Computed values

AuBi3O6 (No. 10) was studied in optB88-vdW+U (remark: doubtful), where its hole mass (harmonic mean over directions) equals 1.401 m_e.
C3N3Nb5W (No. 156) (-1.5% biaxial strain in the (10-10) plane) was studied in r2SCAN, where its lattice constant c equals 16.95 Å, its density equals 9.308 g/cm³, its mean distance to the nearest neighbour equals 2.191 Å, its shortest distance from W to its first shell of neighbours equals 2.157 Å, its longest distance from W to its first shell of neighbours equals 2.215 Å and its strain normal to the (10-10) plane equals 0.974 %.
Within HSE06, LuO2Rb (No. 166) is found to have a theoretical smallest direct gap of 2.128 eV.
HfNiSi2 (No. 63) was studied in PBEsol (remark: without LO-TO splitting), where its highest zone-center phonon frequency equals 514 cm-1.
Within PBE0-1/3+SOC, C2HI5 (No. 62) (at 1.5 GPa) is found to have a theoretical smallest direct gap of 3.326 eV.
Bi2C4Li6O16S (No. 203) was studied in PBEsol (remark: without LO-TO splitting), where its highest zone-center phonon frequency equals 1416 cm-1.
Within r2SCAN+D3(BJ), C2H7NS (No. 9) (at 3 GPa) (remark: doubtful: two programs disagree under rVV10) is found to have a mean electron effective mass of 1.17 m_e.
Within r2SCAN+SOC, C5TaTi4 (No. 87) (at 15 GPa) is found to have a volume of 10 Å³/atom.
Within HSE06, layered perovskite MoO4Sr2 is found to have a theoretical band gap of 0.0 eV. Experimentally, it has a band gap of 0 eV (a metal, no gap).
Within LDA, LiIn3P2Te2 (P-4m2) is found to have an elastic constant C13 of 33.64 GPa, an elastic constant C33 of 56.76 GPa, an elastic constant C44 of 13.24 GPa, a Poisson's ratio (Hill average) of 0.337, a longitudinal speed of sound in a polycrystal of 3.655 km/s and a transverse speed of sound in a polycrystal of 1.813 km/s.
tetrafluoromethane phase II (at 2 GPa) was studied in r2SCAN+D3(BJ), where its volume equals 11 Å³/atom. In experiments on CF4 (C2/c) at ambient pressure, the volume is 13.28 Å³/atom (diffraction).
Within PBEsol, Pd7W (No. 139) (at 1.5 GPa) is found to have a volume of 14 Å³/atom.
Ge2Pt2Zn (No. 164) (at 4 GPa) was studied in PET-MAD-S 1.6 (machine-learned potential) (remark: doubtful: it relaxed to a cell whose proportions differ from the given one's by over 8%), where its volume equals 16 Å³/atom.
Within rev-vdW-DF2, CPbSi4 (No. 156) is found to have a formation energy of 0.3 eV/atom.
Within rVV10, C2H6Hg2O6Se2 (No. 15) (at 6 GPa) is found to have a volume of 11 Å³/atom.
Within HSE06, silicon dioxide (No. 14) (-3% biaxial strain in the (001) plane, other dimensions held) is found to have a theoretical smallest direct gap of 7.620 eV. In experiments on unstrained SiO2 (P42/mnm), the optical gap is 8.75 eV (single crystal, 290 K, optical absorption threshold).
FeMg2O6Ru (No. 146) (R3 order with 100% unlike pairs) was studied in HSE06 (remark: doubtful: the run may have ended in a false, metastable or unconverged electronic or spin state), where its largest spin moment on one atom equals 2.148 μB.
CsFeI3 (No. 194) (spins alternating (0001) planes) was studied in HSE06, where its volume equals 41 Å³/atom.
Within r2SCAN, AgAuCaO2 (No. 15) is found to have a mean distance from the Ca site to its 4 nearest neighbours of 2.289 Å.
Within r2SCAN, Ba2CdO3 (No. 62) is found to have a theoretical smallest direct gap of 2.610 eV.
cubic lead scandium niobate (No. 225) was studied in LDA (remark: doubtful), where its hole mass (harmonic mean over directions) equals 0.721 m_e.
AsCuGa2S2 (No. 119) was studied in PET-MAD-S 1.6 (machine-learned potential), where its lowest optical phonon at the zone centre (negative if imaginary) equals 72.61 cm⁻¹.
Ti4MoWNi2 (P4/mmm) was studied in r2SCAN+rVV10, where its density of states within about 0.2 eV of the Fermi level equals 0.883 states/eV per atom.
Within HSE06, germanium ditelluride (No. 186) (remark: doubtful: it includes the strain energy of another functional's geometry) is found to have a formation energy of 0.1 eV/atom.